With r2SCAN+rVV10, we obtain for boron phosphide (BP) (R3m) a V/N of 16.5 A^3/atom. In the lab, BP (F-43m) shows a volume of 11.77 Å³/atom (diffraction). With SevenNet-l3i5 (machine-learned potential), we obtain for Ti2PbSrO6 (Pmm2) (uniaxial strain ∥ [010]: +1.2%) a V/N of 14.0 A^3/atom. Calculations on ordered W0.2Mo0.8 (Fmmm) with MACE-MPA-0 (machine-learned potential) yield a V/N of 15.7 A^3/atom. Calculations on MoZrSi (P-62m) with MACE-MPA-0 (machine-learned potential) yield a second-order elastic constant C44 of 103.4 GPa, a Hill-averaged Poisson ratio of 0.295, a longitudinal sound velocity v_l (polycrystalline) of 6.764 km/s, a transverse elastic wave velocity in the polycrystal of 3.647 km/s and a Θ_D (elastic) of 473.1 K. With PBEsol, we obtain for In3AlO6 (R3) a V/N of 11.6 A^3/atom. Calculations on w-boron nitride (uniaxial strain ∥ [0001]: -3%) with PBE yield a V/N of 5.8 A^3/atom. When unstrained BN (F-43m) is measured, the volume is 5.91 Å³/atom (diffraction). Calculations on GeSiO4 (I41md) with SevenNet-0+D3(BJ) (machine-learned potential) yield an enthalpy of formation of -2.24 eV per atom. Calculations on Si2CGe (I-42d) with r2SCAN yield a V/N of 14.9 A^3/atom. With PET-OMat-S (machine-learned potential), we obtain for W2Hf4SiGeO16 (P-4m2) a lowest optical phonon frequency at Γ (imaginary shown as negative) of -89.76 cm⁻¹. Calculations on Pb4SnSe5 (I-4m2) with r2SCAN yield a density of states within about 0.2 eV of the Fermi energy of 0.194 states/eV per atom. With LDA, we obtain for Mg2AsI (R3m) (+3% equibiaxial strain in (0001)) a calculated band gap of 0.67 eV. With PBE+D3(BJ), we obtain for cubic aluminium phosphide (+1.6% equibiaxial strain in (001)) an average electron effective mass of 0.34 m_e.